{"formula": "GaS", "case": "freestanding sheet, uniaxial Δa/a0 = +1.6%, with a the shortest lattice vector", "xc": "DFT-PBEsol", "valence band maximum below the vacuum level [eV]": 6.20}
{"formula": "AsGa6P2Sb3", "sg": "P3m1", "xc": "PET-MAD-S 1.6 (machine-learned potential)", "remark": "without LO-TO splitting", "top zone-centre optical mode [cm^-1]": 355}
{"formula": "NaCuH2O2", "sg": "C2", "xc": "DFT-r2SCAN", "cell volume per atom [Å³/atom]": 11.1}
{"formula": "scheelite NaO4Re", "case": "lattice parameters set to AgReO4 values", "xc": "RPBE", "remark": "doubtful", "hole effective mass mh* harmonically averaged over directions [m0]": 5.128}
{"formula": "C2SiTi", "sg": "P3m1", "case": "(0001) in-plane biaxial strain of +2.4%", "xc": "PET-OMAD-S+D3(BJ) (machine-learned potential)", "strain energy per atom [meV per atom]": 14.06, "average in-plane stress (tensile positive) [GPa]": 7.896}
{"formula": "ordered ScHf2.5Zr0.5N", "sg": "Amm2", "case": "(100) in-plane biaxial strain of -2.25%", "xc": "DFT-PBE", "density of states N(E) averaged over approximately EF ± 0.2 eV [states/eV per atom]": 0.665, "strain energy per atom [meV per atom]": 16.16, "average in-plane stress (tensile positive) [GPa]": -6.401}
{"formula": "GeHf5N8", "sg": "I-4", "xc": "DFT-PBEsol", "conduction-band effective mass [m0]": 0.67}
{"formula": "NaFeF3", "sg": "Cmcm", "case": "spins alternating (001) planes", "xc": "PBE+U", "remark": "doubtful: it includes the strain energy of another functional's geometry", "ΔE relative to the FM-initialized calculation [meV per Fe atom]": 19.34}
{"formula": "Ce3O8Zr", "sg": "C2/c", "case": "(010) biaxial strain, ε∥ = +3.6%, ε⊥ = 0", "xc": "r2SCAN0", "calculated band gap [eV]": 4.26}
{"formula": "Au7LiO4", "sg": "C2/m", "xc": "MACE-MPA-0 (machine-learned potential)", "cell volume per atom [Å³/atom]": 17.3}
{"formula": "AlGaNSb", "sg": "P3m1", "xc": "DFT (LDA)", "density of states N(E) averaged over approximately EF ± 0.2 eV [states/eV per atom]": 0.359}
{"formula": "O2Ti", "sg": "P3_221", "xc": "DFT-PBE", "cell volume per atom [Å³/atom]": 20.1, "expt.": "O2Ti (P42/mnm): volume 10.38 Å³/atom (diffraction)"}
{"formula": "Cr2MnS4", "sg": "C2/m", "case": "uniaxially strained by +1.2% along [010]", "xc": "PW91+U", "net spin moment [μB/atom]": 0.14, "expt.": "unstrained Cr2MnS4 (spinel, Fd-3m): saturation moment per atom 0.171 μB (1.5 K, extrapolated to zero field, magnetization)"}
{"formula": "HfNCl", "sg": "R-3m", "case": "+2.4% biaxial strain in the (0001) plane", "xc": "PBE+D3(BJ)", "remark": "without LO-TO splitting", "top zone-centre optical mode [cm^-1]": 622, "expt.": "unstrained HfNCl (R-3m): highest zone-centre phonon 633 cm⁻¹ (Raman spectroscopy)"}
{"formula": "HfS2Se6Sn3", "case": "freestanding sheet", "xc": "HSE06@PBE", "calculated band gap [eV]": 0.94}
{"formula": "WAsI", "sg": "P-6m2", "xc": "DFT-PBE", "density of states N(E) averaged over approximately EF ± 0.2 eV [states/eV per atom]": 0.759}